Cr₂OTeI₂ (Pmmn) (at 1 GPa) was studied in HSE06, where its maximum atom-resolved spin moment equals 2.833 μ_B.

BiIn₄As₂Sb (C222) (P-4m2 order) was studied in PBEsol, where its V/N equals 32 Å3/atom.

Within HSE06, Ga₂Ir₄Sr₄SiGe (I4mm) (remark: doubtful: it includes the strain energy of another functional's geometry) is found to have a formation energy of -0.7 eV/atom.

Within r2SCAN, lacunar spinel GaV₄S₈ (F-43m) (+1.5% biaxial strain in the (001) plane) is found to have a volumetric mass density of 3.868 g/cm3, an avg. NN distance r_NN of 2.271 Å, a minimum first-shell coordination distance d_min of Ga of 2.286 Å, a maximum first-shell Ga–neighbour separation r_max of 2.286 Å and an out-of-plane strain normal to (001) of -1.244 %.

Within r2SCAN+rVV10, Sn₂Ni₃Co (P-3m1) (-2.4% biaxial strain in the (0001) plane) is found to have a calculated band-gap energy of 0.0 eV.

C₃Si₂ (Imma) was studied in SCAN+rVV10, where its calculated band-gap energy equals 0.0 eV.

Li₃Ag₅ (P4/mmm) (-1% biaxial strain in the (110) plane) was studied in PBEsol, where its calculated band-gap energy equals 0.0 eV.

Ru₅Pt₄ (I4/mmm) was studied in PET-OMat-S (machine-learned potential), where its V/N equals 15 Å3/atom.

Within r2SCAN, Hf₇Pb₂O₁₆ (R-3) is found to have a V/N of 13 Å3/atom.

Ba2ZrSnO6 (P4/mmm) was studied in BLYP, where its calculated band-gap energy equals 3.4 eV. Experiment gives BaZr0.5Sn0.5O3 (alloy, Pm-3m) a band gap of 4.2 eV (UV-vis diffuse reflectance at room temperature).

VAg₃F₇ (Cm) was studied in MS-PBEl, where its maximum atom-resolved spin moment equals 1.070 μ_B.

Within r2SCAN, ZnAg₂SiTe₄ (I-4) is found to have a formation energy of -0.2 eV/atom.

Within r2SCAN, Pt₂Ni₃Ru (P3m1) is found to have a density of states within about 0.2 eV of the Fermi energy of 1.086 states/eV per atom, a spin polarisation of the electronic states near the Fermi level of -37.48 % and a maximum atom-resolved spin moment of 0.896 μ_B.

MgAsP (Pna2₁) was studied in HSE06 (remark: doubtful), where its hole effective mass (harmonic mean over directions) equals 0.861 mₑ.

Ga₄Co₆OsMn (I4/mmm) was studied in PBEsol+DMFT, where its maximum PM-phase persistent d-shell moment equals 1.833 μ_B, its max. instantaneous d moment equals 2.644 μ_B and its mass enhancement factor equals 2.189.

CdNaSi (P4/nmm) was studied in r2SCAN, where its V/N equals 23 Å3/atom.